Simulation summary

Calculations on Sc2Hf5ZrN8 (I4/mmm) with rSCAN yield a density of states within about 0.4 eV of the Fermi level of 0.277 states/eV per atom.

With PBEsol, we obtain for MgGa2GeN4 (I-42m, #121) (remark: doubtful: it relaxed to a cell whose proportions differ from the given one's by over 8%) a volume of 11.5 Å³/atom.

With PBEsol, we obtain for weberite-type La3NbO7 (Pnma, #62) (+2.4% biaxial strain in the (100) plane, other dimensions held) (remark: without LO-TO splitting) a top optical phonon of 813 cm-1.

With r2SCAN+D3(BJ), we obtain for C14H10N2 (P21/c, #14) a calculated band gap of 2.73 eV.

With HSE06, we obtain for CrAl3 (I4/mmm, #139) (remark: not the ground state) an energy of formation of -0.12 eV/atom. Experimentally, CrAl3 (phase not stated) has a formation enthalpy of -12 kcal/mol (298 K).

With PET-OMat-S (machine-learned potential), we obtain for Sc6Ru3Rh2 (Immm, #71) an energy of formation of -0.63 eV/atom.

With PET-MAD-S 1.6 (machine-learned potential), we obtain for KTcCl6 (R-3m) (+3.38% shear strain between [1-100] and [11-20]) an energy relative to the unstrained cell of 0.250 meV/atom and a shear stress of 0.085 GPa.

With PBEsol, we obtain for Lu2Ge2O5 (P-3m1) (on the lattice of Sc2Ge2O5) a calculated band gap of 0.82 eV.

With HSE06, we obtain for MgIrLi2 (I4/mmm, #139) an energy of formation of -0.13 eV/atom.

With r2SCAN+D3(BJ), we obtain for W3Si2 (P4/mbm) a volume of 14.1 Å³/atom.

With PET-OMAD-S (machine-learned potential), we obtain for ordered Ge0.5Sn2.5N4 (F-43m, #216) a volume of 12.6 Å³/atom.

Calculations on BaTlO6I (P312, #149) with r2SCAN-L yield a calculated smallest direct gap of 1.880 eV.

With vdW-DF, we obtain for La4Se3 (R-3m) a volume of 32.8 Å³/atom.

With HSE06, we obtain for USn (R-3m, #166) (+2.4% uniaxial strain along [0001], other dimensions held) (remark: doubtful: it relaxed to a cell whose proportions differ from the given one's by over 8%) a density of states within about 0.2 eV of the Fermi level of 0.581 states/eV per atom, a spin polarisation near the Fermi level of 3.54 %, a largest spin moment on one atom of 2.045 μB, an energy relative to the unstrained cell of 7.876 meV/atom and a uniaxial stress, positive in tension of 3.916 GPa.

Calculations on SiP2O6F2 (P-3, #147) with HSE06+D3 yield a lattice constant a of 4.750 Å, a lattice constant c of 6.547 Å, a density of 2.908 g/cm³, a mean distance to the nearest neighbour of 1.531 Å, a shortest distance from Si to its first shell of neighbours of 1.758 Å and a longest distance from Si to its first shell of neighbours of 1.758 Å.

Calculations on In7Te (Fm-3m) with MACE-MPA-0 (machine-learned potential) yield an energy of formation of -0.05 eV/atom.

With PBEsol, we obtain for CoF2 (Pa-3) (spins parallel) a net moment of 1.00 μB/atom.

With PET-OMat-S (machine-learned potential), we obtain for HfZr2VN4 (Cm, #8) a bulk modulus of 236 GPa.

With SevenNet-l3i5 (machine-learned potential), we obtain for BaSr3O3 (Ima2, #46) a shear modulus (Hill average) of 11.54 GPa, a Young's modulus (Hill average) of 31.77 GPa, a highest zone-centre vibration of the computed cell of 323.8 cm⁻¹, an energy relative to the R3m order of 3.391 meV/atom, a Poisson's ratio (Hill average) of 0.376 and a longitudinal speed of sound in a polycrystal of 3.929 km/s.

With TASK, we obtain for SnZnSSe (P3m1) (+3% biaxial strain in the (0001) plane) a calculated smallest direct gap of 1.625 eV.

With PET-OMAD-S (machine-learned potential), we obtain for cubic CsPbCl3 (Pm-3m, #221) a volume of 35.4 Å³/atom. When it is measured, the volume is 35.22 Å³/atom (diffraction).

Calculations on Ti2Nb2MoNi (P4mm, #99) with SevenNet-l3i5 (machine-learned potential) yield an elastic constant C44 of 24.56 GPa, a Poisson's ratio (Hill average) of 0.428, a longitudinal speed of sound in a polycrystal of 5.025 km/s, a transverse speed of sound in a polycrystal of 1.783 km/s and an elastic Debye temperature of 239.1 K.

Calculations on Nb2TaVSn4Sb4 (I4mm) with PET-OMat-S (machine-learned potential) yield an elastic constant C44 of 64.69 GPa, a Poisson's ratio (Hill average) of 0.257, a longitudinal speed of sound in a polycrystal of 4.519 km/s, a transverse speed of sound in a polycrystal of 2.584 km/s and an elastic Debye temperature of 305.3 K.

With PET-OMat-S (machine-learned potential), we obtain for AgCd2AlSe4 (Cm) a volume of 27.7 Å³/atom.

Calculations on VPO5 (P4/nmm) (started as P4/n) with BEEF-vdW yield an elastic constant C33 of 28.31 GPa, an elastic constant C44 of 10.00 GPa, an energy relative to the P4/nmm structure of 0.00 meV/atom, a Poisson's ratio (Hill average) of 0.258, a longitudinal speed of sound in a polycrystal of 5.622 km/s and a transverse speed of sound in a polycrystal of 3.212 km/s.

With r²SCAN, we obtain for CuMoO4-III (P-1) a volume of 11.1 Å³/atom. Experimentally, it has a volume of 11.13 Å³/atom (diffraction).

Calculations on C3S8 (P-1, #2) (at 1.5 GPa) with r2SCAN+D3(BJ) yield a lowest optical phonon at the zone centre (negative if imaginary) of 47.79 cm⁻¹.

Calculations on TlInAl2Po4 (P4/nbm, #125) with r²SCAN yield a volume of 33.6 Å³/atom.

Calculations on W2Ru7Co (P3m1, #156) with PBEsol+SOC yield a net moment of 0.04 μB/atom.

With PBEsol, we obtain for CaMg2Ir (Cmcm, #63) (+1% biaxial strain in the (001) plane) a volume of 21.9 Å³/atom.

Calculations on Ti2CuAl (Pmmm, #47) with PBEsol yield a calculated band gap of 0.00 eV.

With r2SCAN-L, we obtain for Ti2PtSe6 (C2/m, #12) (at 1.5 GPa) a density of states within about 0.2 eV of the Fermi level of 0.126 states/eV per atom.